Crystal & Symmetry & System & expt. & Theory & Remark & Result \\
\hline
orthorhombic Ti$_{3}$Sn & - & -1% equibiaxial strain in (010) & Ti3Sn (Cmcm): a = 5.87, b = 10.37, c = 4.76 Å (93 K, powder X-ray diffraction, on the paper's own axes); unstrained Ti3Sn (P63/mmc): density 6 g/cm³ & GGA-PBE & - & unit-cell edge length a 5.715 Å; b 10.60 Å; c 4.699 Å; calculated density 6.121 g/cc; average nearest-neighbor distance 2.806 Å; distance from titanium to the closest atom in its first coordination shell 2.752 Å \\
TiCrO$_{3}$ & R32 & - & - & GGA-PBE & doubtful & DOS near E$_{F}$ (about ±0.2 eV) 0.284 states/eV per atom; spin polarization around the Fermi energy -84.25 % \\
Mg$_{2}$SnGeO$_{6}$ & R3 & - & - & SevenNet-l3i5 (machine-learned potential) & - & volume per atom 10.9 Å³/atom \\
Mg$_{2}$AsI & P3m1 & -2.25% equibiaxial strain in (10$\bar{1}$0) & - & GW (G0W0@PBE) & - & theoretical direct band gap 2.716 eV \\
Pb$_{3}$Fe$_{2}$CrO$_{8}$ & P2$_{1}$ & - & - & PBE+U & - & unit-cell edge length a 5.713 Å; b 5.692 Å; c 11.85 Å; β angle of the conventional unit cell 90.30 deg \\
ZrSnS$_{4}$ & - & free-standing 2D crystal & - & MACE-MPA-0 (machine-learned potential) & - & formation energy per atom -0.90 eV/atom \\
MgCdSn2O6 & R3 & +1.5% uniaxial strain along [0001] & - & GGA-PBEsol & - & volume per atom 12.2 Å³/atom \\
Hf$_{2}$ZrO$_{6}$ & P$\bar{3}$m1 & - & - & TPSS & doubtful: it includes the strain energy of another functional's geometry & formation energy per atom -3.52 eV/atom \\
InAl4As4Sb & Imm2 & - & - & DFT-LDA & - & harmonic average of the effective mass of holes over crystal directions 0.186 m₀ \\
Rb$_{2}$Nb$_{4}$V$_{2}$O$_{13}$ & C2/m & - & - & PBE+U & - & formation energy per atom -2.80 eV/atom \\
Te2MoO9 & P-3m1 & - & - & HSE06@PBE & - & theoretical band-gap energy 1.99 eV \\
SrSnO3 & Imma & - & SrSnO3 (Pnma): band gap 4.16 eV & revPBE+D3 & - & theoretical band-gap energy 1.44 eV \\